Computed values

A random alloy of Mn0.5Co0.5Pt3 (Pm-3m) was studied in r²SCAN, where its volume equals 14.7 Å³ per atom.

La$_{4}$Ir$_{2}$Ag (No. 166) was studied in r²SCAN+rVV10, where its volume equals 30.7 Å³ per atom.

Within r²SCAN+U, CaCrF$_{5}$ (No. 15) is found to have a volume of 14.1 Å³ per atom. Experimentally, CaCrF5 (C2/c) has a volume of 14.11 Å³/atom (diffraction).

A random solid solution of Ta$_{0.25}$Hf$_{0.75}$B$_{2}$ (No. 191) was studied in r²SCAN, where its volume equals 9.7 Å³ per atom.